Simulation summary

compound & space group & case & method & remark & result & experimental value \\
\hline
MgSiB4 & P6/mmm & - & DFT (r2SCAN) & - & cell volume per atom 8.9 Å³ per atom & - \\
AuPdSb2Yb2 & P-4m2 & - & DFT (r2SCAN) & doubtful: the average over energy may be far from the value at the Fermi level itself, and can even change the other way & density of states within about 0.2 eV of the Fermi energy 6.614 states/eV per atom & - \\
AsAt3P2Sr6 & C2/m & uniaxial strain ε = +2% along [100] & DFT-PBEsol & doubtful & electron effective mass 0.42 m_e & - \\
CdSnSTe & R3m & on the lattice of PbSnSTe & DFT (r2SCAN) & - & nearest-neighbor distance averaged over all atoms 2.856 Å; avg. NN distance at the Cd site (6 neighbors) 3.104 Å & - \\
C2CrHfN2Ti2 & Cm & Cm site ordering, fraction of unlike pairs = 54% & DFT (r2SCAN) & - & cell volume per atom 10.2 Å³ per atom & - \\
AuO2Rh & R-3m & - & SevenNet-l3i5 (machine-learned potential) & - & lowest ω_opt(Γ) (< 0 if imaginary) 95.04 1/cm & - \\
Br6NbRb2 & Fm-3m & - & AM05 & - & heat of formation -1.53 eV atom⁻¹ & - \\
TiMo2TaTe8 & Pmm2 & - & rev-vdW-DF2 & - & density of states within about 0.4 eV of the Fermi energy 0.688 states/eV per atom & - \\
Ba2IrScO6 & Fm-3m & - & DFT (LDA) & doubtful & heat of formation -2.83 eV atom⁻¹ & - \\
PoCl2 & P4/mmm & started as P4/mmm & hybrid DFT (HSE06) & - & cell volume per atom 27.5 Å³ per atom & PoCl2 (Pmmm): volume 23.77 Å³/atom (diffraction) \\
C2H6Se6 & P21/c & - & r2SCAN+D3(BJ) & - & directionally averaged hole effective mass (harmonic mean) 2.013 m_e & - \\
AlNb2O8V & Cm & ferromagnetic (010) planes stacked antiferromagnetically & TM & - & magnetic moment per atom 0.00 μB/atom & - \\
MnGeO2 & Cmc21 & +1% biaxial strain in the (010) plane & rev-vdW-DF2 & doubtful & directionally averaged hole effective mass (harmonic mean) 1.736 m_e & - \\
AlIn3N3Sb & Pm & same cell size and shape as Ga3AlN3Sb & optB88-vdW & - & density of states within about 0.2 eV of the Fermi energy 0.224 states/eV per atom & - \\
C7H8S & P21 & - & HSE06+D3(BJ) & - & electron effective mass 1.33 m_e & - \\
La3Ru2Zn4 & C2/m & - & DFT (r2SCAN) & - & calculated Eg 0.00 eV & - \\
MoTa5W4 & P4/mmm & uniaxial strain ε = -1.5% along [110] & TASK & - & density of states within about 0.2 eV of the Fermi energy 0.643 states/eV per atom & - \\
CeNiPb & P63/mmc & - & DFT (r2SCAN) & doubtful: so small a gap may close between the k-points & strong optical absorption onset E_onset at 10 μm⁻¹ 0.288 eV; reflectance (589 nm) 51.94 %; 589 nm refractive index 2.839; optical extinction coefficient at a wavelength of 589 nm 2.982; 193 nm refractive index 1.391; optical extinction coefficient at a wavelength of 193 nm 2.292 & - \\
MoNb & C2/m & - & HSEsol & without LO-TO splitting & top zone-centre optical mode 261 1/cm & - \\
F5FeTl2 & P4/mmm & - & PET-OMat-S (machine-learned potential) & - & Debye temperature (elastic) 157.4 K & - \\
H6Rb3Rh & Fm-3m & - & TPSS & - & electron effective mass 0.56 m_e & - \\
AlCo8NbTi2 & Fmmm & (001)-plane biaxial strain: +2% & DFT (r2SCAN) & - & calculated Eg 0.00 eV & - \\
NiPtSi4Zr2 & Cmc21 & (001)-plane biaxial strain: +1.5% & DFT-PBEsol & - & density of states within about 0.4 eV of the Fermi energy 0.498 states/eV per atom; energy relative to the unstrained structure 5.149 meV per atom; average in-plane stress (tensile positive) 3.425 GPa & - \\
C2H6Cl5SeTa & Cmc21 & under 2 GPa & r2SCAN+D3(BJ) & - & cell volume per atom 15.2 Å³ per atom & - \\